Simulation summary

formula, symmetry, system, measured, functional, remark, volume [Å³ per atom]
luzonite Ga3AlAs4, P-43m, -1.2% biaxial strain in the (001) plane, -, PET-OMAD-S (machine-learned potential), -, 23
Hf2Pb3C3Sn2, R3m, -, -, LDA, -, 20
TaNbO5, Pm, -1% uniaxial strain along [100], -, PBEsol, -, 14
AlB5N6, P3m1, -, -, PBE, -, 7
Y4Sb2Te3, P-43m, -, -, PET-OMat-S (machine-learned potential), -, 41
TaZr2NbSi4, Pmmm, -, -, PBEsol, -, 16
FeSe, Fm-3m, at 3 GPa, "FeSe (P4/nmm) at ambient pressure: volume = 19.66 Å³/atom (295 K, diffraction)", r2SCAN, doubtful, 17
anatase titanium dioxide, I4_1/amd, -1% uniaxial strain along [110], "unstrained TiO2 (I41/amd): volume = 11.35 Å³/atom (298 K, diffraction)", PET-OMat-S+D3(BJ) (machine-learned potential), -, 11
lanthanum lutetium oxide, C2/m, +2% uniaxial strain along [100], -, PBEsol, -, 14
CdZn3Te4, P3m1, +1% uniaxial strain along [0001], -, PBE, -, 31
HfAl2BaO6, P4/mmm, -, -, CHGNet 0.3.0 (machine-learned potential), -, 11
HgSiBi2, P3m1, -, -, PET-MAD-S 1.6 (machine-learned potential), -, 35